We ran DFT-PBEsol on hexagonal SnZnN2(11-20) surface [P-6m2] (7.3 Å film) and found that its E_vac − EF is 4.50 eV. Measurements on SnZnN2 (Pna21) find a work function of 4.04 eV (film, (001) face, UPS).

We ran r2SCAN+rVV10 on trigonal GePb3C3Sn(11-20) surface [P3m1] (5.9 Å film) and found that its E_vac − EF is 4.29 eV.

When B2 AlCo(110) surface [Pm-3m] (10.0 Å film) is calculated with DFT-r2SCAN, the E_vac − EF is 4.93 eV.

When orthorhombic NiPdCoFe3(010) surface [Amm2] (3.6 Å film) is calculated with AM05, the E_vac − EF is 4.29 eV.

When a (111) slab of ZnPt3 (about 9 Å thick, with Ga for the outermost Zn) is calculated with DFT-PBE, the E_vac − EF is 5.09 eV.

When rhombohedral Fe2O3(0001) surface [R-3c] (8.9 Å film) is calculated with DFT-PBE, the E_vac − EF is 3.96 eV. In experiments on it, the work function is 5.4 eV (α, single crystal, (0001) face, polished and annealed).

We ran DFT-PBE on a (100) slab of CuAl (about 9 Å thick, with Pt for the outermost Al) and found that its E_vac − EF is 4.20 eV.

When monoclinic Ni3Fe4(110) surface [C2/m] (7.9 Å film) is calculated with DFT-PBE, the E_vac − EF is 4.63 eV.

When tetragonal Al3Zr(100) surface (6.0 Å film) is calculated with DFT-PBEsol, the E_vac − EF is 4.35 eV. As measured, Al3Zr (phase not stated) has a work function of 3.31 eV (1400 K, approximate).

We ran DFT-PBEsol on tetragonal Os2LaSi2(100) surface [I4/mmm] (6.3 Å film) and found that its E_vac − EF is 4.17 eV.

When the (11-20) surface of WCo [P-6m2] (4.0 Å film) is calculated with DFT-PBEsol, the E_vac − EF is 4.29 eV.

We ran DFT-PBEsol on orthorhombic Ni2RuSi6(001) surface [Immm] (5.8 Å film) and found that its E_vac − EF is 4.97 eV.

When the (10-10) surface of alpha-Zr [P63/mmc] (11.0 Å film) is calculated with DFT-PBEsol, the E_vac − EF is 3.89 eV. In the lab, Zr (α, P63/mmc) shows a work function of 4.05 eV.

When tetragonal Ni2BaP2(101) surface [I4/mmm] (3.8 Å film) is calculated with WC, the E_vac − EF is 4.11 eV.

We ran DFT (LDA) on monoclinic InSc2Y2N5(100) surface [C2/m] (4.7 Å film) and found that its E_vac − EF is 3.50 eV.

We ran PBEsol+U on orthorhombic RuTiO4(100) surface [Cmmm] (6.5 Å film) and found that its E_vac − EF is 5.76 eV.